{"compound": "Si₂GeSn", "space_group": "R3m", "method": "r2SCAN-L", "mean atomic volume [Å³/atom]": 24.1}
{"compound": "cubic perovskite CaFeO₃", "space_group": "Pm3̄m", "method": "rSCAN", "mean atomic volume [Å³/atom]": 10.5}
{"compound": "In₂Ga₃SbAs₄", "space_group": "R3m", "method": "SG4", "mean atomic volume [Å³/atom]": 25.9}
{"compound": "gallium aluminum phosphide GaAl₃P₄", "space_group": "P3m1", "method": "DFT (r2SCAN)", "mean atomic volume [Å³/atom]": 20.5}
{"compound": "In₃Al₃P₂Sb₄", "space_group": "P3m1", "system": "P = 1.5 GPa", "method": "HISS", "mean atomic volume [Å³/atom]": 27.8}
{"compound": "VSiO₂", "space_group": "R3̄m", "method": "SevenNet-l3i5 (machine-learned potential)", "mean atomic volume [Å³/atom]": 9.8}
{"compound": "ZrSn₂S₃Se₃", "space_group": "P3m1", "method": "PET-OMAD-S+D3(BJ) (machine-learned potential)", "mean atomic volume [Å³/atom]": 22.2}
{"compound": "Ag4Cu4BiSb3", "space_group": "P-43m", "method": "r2SCAN-L", "mean atomic volume [Å³/atom]": 20.3}
{"compound": "In₂B₃As₂Sb₃", "space_group": "Imm2", "method": "DFT (r2SCAN)", "mean atomic volume [Å³/atom]": 22.0}
{"compound": "smithsonite (ZnCO3)", "space_group": "R-3c", "system": "at 1.5 GPa", "method": "DFT (r2SCAN)", "mean atomic volume [Å³/atom]": 9.2, "expt.": "ZnCO3 (R-3c) at ambient pressure: volume 9.39 Å³/atom (diffraction)"}
{"compound": "Sr₂Sc₂Si₂PN₅", "space_group": "P1", "method": "DFT (PBEsol)", "mean atomic volume [Å³/atom]": 15.0}
{"compound": "indium gallium aluminum nitride InGaAl₂N₄", "space_group": "P4̄2m", "method": "DFT (r2SCAN)", "mean atomic volume [Å³/atom]": 11.8}